Simulation summary

With SevenNet-0 (machine-learned potential), we obtain for the (11-20) facet of InGa2AsSb2 (P3m1, No. 156) (6.5 Å film) a surface formation energy of 0.38 J m-2.
With SevenNet-l3i5 (machine-learned potential), we obtain for FePd2Pt (Fmmm) a B_0 of 202 GPa.
Calculations on P_O (next to 1 Al, 1 Cd and 2 In) in CdInAlO4 (Imma, No. 74) (1 in 16) with PW91 (remark: doubtful: it includes the strain energy of another functional's geometry) yield a ΔE_sub of 5.94 eV.
As measured, bulk Ga2S3 (α) has a band gap of 3.42 eV (77 K, transmission and reflectivity). With DFT-HSE06, we obtain for the (100) facet of Ga2S3 (Imm2, No. 44) (12.6 Å film) a computed band gap E_g of 3.09 eV.
Calculations on the (010) facet of Ta2TiVC4 (C2/m, No. 12) (6.1 Å film) with DFT-PBEsol yield a WF of 4.24 eV.
Calculations on V_Al^× (next to 1 Al and 3 Se) in a sheet of Al2SeS (36-atom cell) with revPBE+D3(BJ) yield a total spin magnetic moment of the cell of 1 Bohr magnetons and a maximum spin magnetic moment on a single atom of 0.100 Bohr magnetons.
With DFT-PBE, we obtain for Zr4PtPd3Si2Ge2 (Pm, No. 6) an average distance d_avg from Si to the 9 nearest atoms of 2.685 Å and an average distance d_avg from Ge to the 9 nearest atoms of 2.724 Å.
With DFT-HSE06, we obtain for InGaS2 (R3m, No. 160) a computed band gap E_g of 1.71 eV.
With DFT-PBEsol, we obtain for V_Al^× in L21 Co2FeAl (32-atom cell) an average outward relaxation of the first-neighbor shell around the defect of -0.070 Å and a maximum host-atom displacement of 0.070 Å.
With revPBE, we obtain for KAuF4 (I4/mcm, No. 140) a computed electronic gap between occupied and empty levels of 2.220 eV.
With DFT-PBE, we obtain for CdZn4S3Te2 (R3m, No. 160) (remark: without LO-TO splitting) a highest phonon wavenumber at q = 0 (without LO–TO splitting) of 315 cm-1.
With DFT-PBE, we obtain for Hf substituting for La (6-fold site) in La4Ti3O12 (R-3) (1 in 8) (remark: doubtful) a total spin magnetic moment of the cell of 1 Bohr magnetons.
With DFT (LDA), we obtain for Pb2HfZrS6 (Pmc2_1, No. 26) an effective mass of electrons of 0.65 m0.
When undoped HfO2 (phase not stated) is measured, the band gap is 5.9 eV. Calculations on Hf_i^× in t-HfO2 (under -3% of biaxial strain in the (001) plane, 24-atom cell) with optB86b-vdW yield a computed widest band gap in the vicinity of the Fermi level of 1.703 eV and a computed electronic gap between occupied and empty levels of 0.930 eV.
With DFT (LDA), we obtain for a neutral Mg vacancy (site 2 of 9) in Mg17Tl6Al6 (C2) (29-atom cell, from the pure elements) a ΔE_f of 0.36 eV.
With DFT (LDA), we obtain for V_Zn^× (next to 4 Te) in Zn4SeTe3 (P-4m2, No. 115) (32-atom cell) a maximum spin magnetic moment on a single atom of 0.000 Bohr magnetons.
Calculations on CdHg4ZnSe3Te3 (Cm, No. 8) with DFT-PBEsol yield a volume of 30.5 Å³/atom.
Calculations on a neutral Mg vacancy in spinel MgIn2O4 (Fd-3m) (28-atom cell) with DFT-HSE06 yield a computed widest band gap in the vicinity of the Fermi level of 1.687 eV, a computed electronic gap between occupied and empty levels of 1.449 eV, a total spin magnetic moment of the cell of 2 Bohr magnetons and a maximum spin magnetic moment on a single atom of 0.442 Bohr magnetons.
With DFT (LDA), we obtain for the (10-10) facet of Co2NiSi6 (P-3m1, No. 164) (9.8 Å film) a D(E) averaged from about 0.2 eV below to about 0.2 eV above E_F of 0.381 states/eV per atom.
When CuGaSe2 (I-42d) is measured, the electron affinity is 4 eV. With DFT-PBE, we obtain for the (110) surface of chalcopyrite CuGaSe2 (I-42d) (8.1 Å film) an electron affinity χ of 4.15 eV.
Measurements on PbS (Fm-3m) find an electron affinity of 4.6 eV (300 K). With DFT-HSE06, we obtain for the (110) facet of rock-salt PbS (8.5 Å film) an electron affinity χ of 3.06 eV.
Calculations on Ge substituting for B in calcite-type ScBO3 (R-3c) (1 in 8) with revTPSS yield a total spin magnetic moment of the cell of 1 Bohr magnetons and a maximum spin magnetic moment on a single atom of 0.340 Bohr magnetons.
With DFT-PBE, we obtain for a neutral O vacancy in KTaO3 (Pm-3m) (35-atom cell, from the pure elements) a ΔE_f of 5.84 eV.
Calculations on a 2D form of Zr2Sn2S4TeSe3 with DFT-PBE (remark: doubtful) yield a WF of 5.78 eV.
With PW91, we obtain for the (0001) facet of W4Mo (R-3m, No. 166) (9.1 Å film) a D(E) averaged from about 0.2 eV below to about 0.2 eV above E_F of 0.720 states/eV per atom.
Calculations on InGaAl6B4As12 (P1, No. 1) with DFT-PBEsol yield an effective mass of electrons of 0.12 m0.
As measured, CoO2 (Cm) has a volume of 10.12 Å³/atom (diffraction). Calculations on O1-CoO2 (P-3m1) with r2SCAN+D3(BJ) yield a volume of 9.6 Å³/atom.
In the lab, KCl (Fm-3m) shows a formation enthalpy of -436.7 kJ/mol (sylvite, 298 K). Calculations on KCl with PET-OMat-S (machine-learned potential) yield a heat of formation of -2.10 eV per atom.
With DFT-HSE06, we obtain for a 2D form of Tl2O (R-3m, No. 166) (4 layers) a computed minimum direct energy gap of 1.214 eV.
With DFT-PBE, we obtain for As_Sb^× in In4Sb3As (P-43m, No. 215) (32-atom cell, from the pure elements) a ΔE_f of -0.18 eV.
With DFT-r2SCAN, we obtain for In_Sb^× in In4P2AsSb (Amm2, No. 38) (32-atom cell, from the pure elements) a ΔE_f of 1.52 eV.
Calculations on the (100) facet of In2S2Se (C2, No. 5) (9.9 Å film) with DFT-PBE yield a nearest-neighbor distance averaged over all atoms of 2.545 Å, a height difference between the highest and lowest nuclei in the film of 8.251 Å and a shortest interatomic distance of 2.490 Å.